{"formula": "ordered Na0.8Li0.2F", "sg": "I4/mmm, No. 139", "xc": "r²SCAN", "magnetic moment [μB/atom]": 0.00}
{"formula": "Ni2InSbO6", "sg": "R3, No. 146", "xc": "r²SCAN", "highest magnetic moment on any atom [μ_B]": 1.62, "saturation magnetization [T]": 0.00, "energy gain of the FM state over the most stable alternative spin configuration [meV per magnetic atom]": -35, "experiment": "ordered moment = 1.89 μB (trigonal corundum-related Ni3TeO6 type, for Ni, 1.7 K, neutron powder diffraction)"}
{"formula": "LiAu2F6", "sg": "C2/c, No. 15", "xc": "r²SCAN", "magnetic moment [μB/atom]": 0.00}
{"formula": "Sc5NiSi2", "sg": "Cmcm, No. 63", "xc": "PBE", "magnetic moment [μB/atom]": 0.00}
{"formula": "Lu2Bi2Hf3S12", "sg": "C2/m, No. 12", "xc": "r2SCAN+rVV10", "volume per atom [A^3/atom]": 25.1}
{"formula": "Eu2IBrF2", "sg": "P21/m, No. 11", "xc": "r2SCAN+rVV10", "ΔE_f [eV/atom]": -3.18}
{"formula": "Cs3W2I9", "sg": "R3m, No. 160", "xc": "r2SCAN+rVV10", "ρ_calc [g/cc]": 5.50, "cohesive energy per atom [eV/atom]": 3.11}
{"formula": "RuIrCu2Zn4", "sg": "Amm2, No. 38", "xc": "r²SCAN", "ΔE_f [eV/atom]": -0.14}
{"formula": "Sr3SnSe4", "sg": "R3m", "case": "gap: HSE06, wavelength: 589, thickness: 500", "xc": "r2SCAN+rVV10 with independent particles and HSE06's gap", "variation of the optical absorption onset with polarisation [eV]": 0.15, "absorption coefficient at 589 nm [per μm]": 11.56, "photovoltaic efficiency limit for an absorber thickness of 500 nm [%]": 29.7, "ion-clamped dielectric constant within the independent-particle approximation (IPA)": 7.28}
{"formula": "Sr2MgSi2O7", "sg": "P-1, No. 2", "xc": "r²SCAN", "ρ_calc [g/cc]": 3.97, "decomposition energy (negative if stable) [meV atom⁻¹]": 55, "cohesive energy per atom [eV/atom]": 6.07}
{"formula": "Cs2LiIr(CN)6", "sg": "Fm-3m, No. 225", "case": "gap: HSE06, wavelength: 589, thickness: 500", "xc": "r2SCAN+rVV10 with independent particles and HSE06's gap, at long wavelengths", "static refractive index in the independent-particle approximation": 1.71, "independent-particle birefringence Δn in the long-wavelength limit": 0.000}
{"formula": "Li3Mo2N4", "sg": "Pmc21, No. 26", "xc": "r²SCAN", "ΔE_f [eV/atom]": -0.74}
{"formula": "Ti3VNi3", "sg": "P-6m2, No. 187", "xc": "r²SCAN", "ρ_calc [g/cc]": 6.60, "decomposition energy (negative if stable) [meV atom⁻¹]": 77, "cohesive energy per atom [eV/atom]": 4.94, "electronic DOS g(E_F) [per eV per atom]": 0.83}
{"formula": "MnPd2Cu", "sg": "Fm-3m, No. 225", "xc": "r²SCAN", "volume per atom [A^3/atom]": 14.0}
{"formula": "BaGe6", "sg": "R-3c, No. 167", "case": "compare: mixture", "xc": "PBEsol", "band gap calculated with the PBEsol functional [eV]": 0.00}
{"formula": "Hf6Rh4Au3Sn7", "sg": "R3, No. 146", "xc": "r²SCAN", "ρ_calc [g/cc]": 10.84, "cohesive energy per atom [eV/atom]": 5.26, "electronic DOS g(E_F) [per eV per atom]": 0.51}
{"formula": "La3RhAu5", "sg": "Amm2", "xc": "r²SCAN", "incompressibility [GPa]": 79}
{"formula": "Ca2NiO2(AsO4)", "sg": "Cmc21", "xc": "r2SCAN+U", "magnetic moment [μB/atom]": 0.00}
{"formula": "CoBeB", "sg": "P-62m, No. 189", "case": "no spin", "xc": "r²SCAN", "volume per atom [A^3/atom]": 7.4}
{"formula": "PoTe2", "sg": "P-3m1, No. 164", "xc": "vdW-DF-cx", "ΔE_f [eV/atom]": -0.01}
{"formula": "NiAs-type TiS", "xc": "the RPA on formation and cohesion (on PBE's orbitals)", "ΔE_f^RPA [eV/atom]": -1.55, "RPA cohesive energy [eV/atom]": 5.12, "experiment": "formation enthalpy = -65 kcal/mol (298 K)"}
{"formula": "Li2UF8", "sg": "I4/mmm, No. 139", "xc": "r²SCAN", "volume per atom [A^3/atom]": 12.3}
{"formula": "HoO(OH)", "sg": "P63mc", "xc": "r2SCAN+rVV10", "ρ_calc [g/cc]": 7.91, "decomposition energy (negative if stable) [meV atom⁻¹]": 178}
{"formula": "LiCoAs", "sg": "P4/nmm, No. 129", "xc": "r²SCAN", "ρ_calc [g/cc]": 5.44, "decomposition energy (negative if stable) [meV atom⁻¹]": -9, "electronic DOS g(E_F) [per eV per atom]": 0.54}